DFT results

Compound	Space group	Case	Theory	Result	observed
Al1 In1 Mg1	P4/nmm	-	r2SCAN meta-GGA	lattice parameter a 3.094 angstrom; unit-cell parameter c 13.11 angstrom	-
Ga5 Sn1 Ti4	P4/m	substitutional Ge impurity at the Ga site (next to 5 Ga, 1 Sn and 6 Ti), 1 in 15	r2SCAN meta-GGA	lattice parameter a 6.378 angstrom; unit-cell parameter c 3.996 angstrom; average distance from the impurity site to the 12 nearest atoms 2.845 angstrom; per-atom volume change ΔV/V0 0.217 %	-
C2 Sb1 Sc3	P6₃/mmc	-	r2SCAN meta-GGA	lattice parameter a 3.364 angstrom; unit-cell parameter c 20.34 angstrom	-
Ba3 O9 Ru2 Zr1	P6₃/mmc	-	r2SCAN meta-GGA	lattice parameter a 5.798 angstrom; unit-cell parameter c 14.29 angstrom	a = 5.783, c = 14.251 Å (diffraction)
ordered Mg₀.₅Cd₀.₅Se₀.₂₅Te₀.₇₅	C2	substitutional I impurity at the Te site (site 2 of 3), 1 in 12	r2SCAN meta-GGA	lattice parameter a 9.107 angstrom; b lattice parameter 12.84 angstrom; unit-cell parameter c 9.078 angstrom; average distance from the impurity site to the 4 nearest atoms 3.036 angstrom; per-atom volume change ΔV/V0 1.613 %	-
Ir1 La1 O6 Sb1	P312	-	r2SCAN meta-GGA	lattice parameter a 5.295 angstrom; unit-cell parameter c 5.173 angstrom; ρ_calc 7.256 g/cm³; mean nearest-neighbour (NN) spacing 2.055 angstrom; shortest interatomic distance 2.006 angstrom	-
Co5 Ga4 Mg1	P4/mmm	-	DFT (PBEsol)	lattice parameter a 2.865 angstrom; unit-cell parameter c 14.35 angstrom; ρ_calc 8.425 g/cm³; mean nearest-neighbour (NN) spacing 2.447 angstrom; shortest interatomic distance 2.398 angstrom	-
wurtzite CdS	P63mc	Lu substituting for Cd, 1 in 18	r2SCAN meta-GGA	lattice parameter a 4.185 angstrom; unit-cell parameter c 6.810 angstrom; average distance from the impurity site to the 4 nearest atoms 2.555 angstrom; per-atom volume change ΔV/V0 1.662 %	-